Calculated properties

compound, space group, case, lab value, functional, remark, result
alpha-cristobalite SiO2, -, -0.5% isotropic strain within the (001) plane, "unstrained SiO2 (P41212): volume = 14.40 Å³/atom (338 K, diffraction)", MACE-MPA-0 (machine-learned potential), -, volume 15.3 Å³ per atom
Pb4HgS2Se3, R3m, -, -, optB88-vdW, -, mean electron effective mass 0.11 electron masses
TaNb2W3, P2/m, -, -, HSEsol, -, volume 16.3 Å³ per atom
TiWAl, I4mm, -, -, HSE06, doubtful: it includes the strain energy of another functional's geometry, formation energy -0.14 eV per atom
PNO, Cc, +2% isotropic strain within the (001) plane, -, DSH, -, calculated band gap 8.55 eV
LiHgN, R3m, -, -, PBEsol, -, formation energy -0.29 eV per atom
cuprite Cu2O, -, -, "a = 4.27 Å, density = 6 g/cm³ (293 to 298 K)", r2SCAN, -, lattice constant a 4.246 Å; density 6.208 g/cm³; mean distance to the nearest neighbour 1.839 Å; shortest distance from Cu to another atom 1.839 Å
Ca2Co2BSi, Immm, -2% biaxial strain in the (100) plane, -, PET-OMAD-S (machine-learned potential), -, volume 17.0 Å³ per atom